Calculated properties

RaPb₂Cl₆ (Immm) / r²SCAN+rVV10 / formation energy -1.93 eV per atom
Ca2WH7 (C2/m) / r2SCAN meta-GGA / formation energy -0.39 eV per atom
CaZnGaSiP (P3m1) / r2SCAN meta-GGA / formation energy -0.54 eV per atom
Tl₃Cu₂Se₃ (P4mm) / r2SCAN meta-GGA / formation energy -0.32 eV per atom
BaMgMo₂O₈ (P3̄m1) / r2SCAN meta-GGA / formation energy -2.61 eV per atom
Pb(N₃)Br (Pnma) / r²SCAN+rVV10 / formation energy -0.07 eV per atom
Nb2Pt2GaAl (P-4m2) / HSE06 hybrid DFT / formation energy -0.80 eV per atom
vacancy-ordered double perovskite Cs₂PtBr₆ (Fm3̄m) / r²SCAN+rVV10 / formation energy -1.24 eV per atom
Pd₃Pt₅P (Cmcm) / r2SCAN meta-GGA / formation energy -0.21 eV per atom
Ca2TiS4 (Pnma) / r²SCAN+rVV10 / formation energy -2.00 eV per atom
MgB2O4 (P21/c) / r2SCAN meta-GGA / formation energy -2.72 eV per atom
SnMoO₄ (P2₁3) / r2SCAN meta-GGA / formation energy -1.89 eV per atom
RbAgSe (Pnma) / r²SCAN+rVV10 / formation energy -0.74 eV per atom
Na₃NXe (Pm3̄m) / r²SCAN+rVV10 / formation energy 0.22 eV per atom
La₃P₂ (Immm) / r²SCAN+rVV10 / formation energy -1.40 eV per atom
CaGa₂Ge₂O₈ (P2₁/c) / r2SCAN meta-GGA / formation energy -2.18 eV per atom
V2O5 (C2) / r2SCAN meta-GGA / formation energy -2.42 eV per atom [measured: V2O5 (Pmmn): formation enthalpy -1556 kJ/mol, or -2.3033 eV/atom (298 K)]
ZnSb2 (P212121) / r²SCAN+rVV10 / formation energy 0.03 eV per atom
CaMgCd (Amm2) / r2SCAN meta-GGA / formation energy -0.28 eV per atom
delafossite AgTaN2 (R-3m) / r²SCAN+rVV10 / formation energy -0.66 eV per atom
Mg₃Pt (P6₃/mmc) / r2SCAN meta-GGA / formation energy -0.60 eV per atom [measured: Mg3Pt (P63cm): formation enthalpy -215.6 kJ/mol, or -0.5586 eV/atom (powder, 298 K, solution calorimetry)]
Li₃AgTe₄ (Pnma) / r²SCAN+rVV10 / formation energy -0.64 eV per atom
ZnNi(CN)₄ (P4₂/mcm) / r2SCAN meta-GGA / formation energy 0.17 eV per atom
LiZnN (F4̄3m) / r2SCAN meta-GGA / formation energy -0.38 eV per atom [measured: formation enthalpy -137 kJ/mol (powder, high-temperature oxide melt drop solution calorimetry)]
Sn3Se2S (P21/m) / vdW-DF-cx / formation energy -0.47 eV per atom
PtGeSe (P2₁3) / r2SCAN meta-GGA / formation energy -0.59 eV per atom
Ti₅Si₃O (P6₃/mcm) / r2SCAN meta-GGA / formation energy -1.31 eV per atom
Pb₂(CO₃)(SeO₃) (R3m) / r²SCAN+rVV10 / formation energy -1.29 eV per atom
LaPt₂Ag₃ (P6/mmm) / r2SCAN meta-GGA / formation energy -0.48 eV per atom
YNiSi2 (Cmcm) / r2SCAN meta-GGA / formation energy -0.87 eV per atom
Y₂CuO₂ (I4/mmm) / r2SCAN meta-GGA / formation energy -2.50 eV per atom
InBi₄F (P3̄m1) / r²SCAN+rVV10 / formation energy -0.56 eV per atom